rock-salt NbC, (111) biaxial strain, ε = +0.8%
functional: PET-OMat-S (machine-learned potential)
cell volume per atom: 12 Å³/atom
lab value: unstrained NbC (Fm-3m): volume = 11.16 Å³/atom (diffraction)

cubic perovskite RbMgF3
functional: DFT-PBEsol
cell volume per atom: 13 Å³/atom

AlBNP [P3m1], uniaxial strain ε = -0.5% along [11-20]
functional: DFT (LDA)
cell volume per atom: 11 Å³/atom

β-CuPd
functional: optB86b-vdW
cell volume per atom: 13 Å³/atom
lab value: volume = 13.34 Å³/atom (diffraction)

AlB2-type MgB2 [P6/mmm], -1.6% biaxial strain in the (11-20) plane
functional: DFT-r2SCAN
cell volume per atom: 9 Å³/atom
lab value: unstrained MgB2 (P6/mmm): volume = 9.68 Å³/atom (diffraction)

Sc3BTl [Pm-3m]
functional: optB88-vdW
cell volume per atom: 20 Å³/atom
lab value: volume = 18.47 Å³/atom (diffraction)

BeZnSeTe [P3m1], (0001) biaxial strain, ε = -1.5%
functional: DFT-PBEsol
cell volume per atom: 22 Å³/atom

B2AsSb [R3m], (11-20) biaxial strain, ε = +4.5%
functional: PET-MAD-S 1.6 (machine-learned potential)
cell volume per atom: 17 Å³/atom

Hf2Au [I4/mmm], +0.8% biaxial strain in the (001) plane
functional: PBE+rVV10L
cell volume per atom: 20 Å³/atom
lab value: unstrained Hf2Au (I4/mmm): volume = 20.19 Å³/atom (diffraction)

Na4HI3 [Pm-3m]
functional: DFT-PBEsol
cell volume per atom: 30 Å³/atom

Al2PSb [P3m1]
functional: DFT-PBEsol
cell volume per atom: 25 Å³/atom

bcc Au
functional: EAM (force field)
cell volume per atom: 17 Å³/atom
lab value: Au (Fm-3m): volume = 16.88 Å³/atom (293 K, diffraction)

alpha′-Ag3In [Pm-3m], (001) biaxial strain, ε = -1%
functional: PBEsol+D3(BJ)
remark: doubtful: the k-mesh, or the interpolation on it, may be too coarse
cell volume per atom: 17 Å³/atom
lab value: unstrained Ag3In (Pm-3m): volume = 17.79 Å³/atom (diffraction)

ZnCNi3 [Pm-3m]
functional: DFT-PBEsol
cell volume per atom: 10 Å³/atom

δ′-NbN [P63/mmc], at 8 GPa
functional: revPBE
cell volume per atom: 11 Å³/atom
lab value: NbN (P63/mmc) at ambient pressure: volume = 10.55 Å³/atom (diffraction)

Zr3ScRu4 [Im-3m]
functional: PET-OMAD-S (machine-learned potential)
cell volume per atom: 17 Å³/atom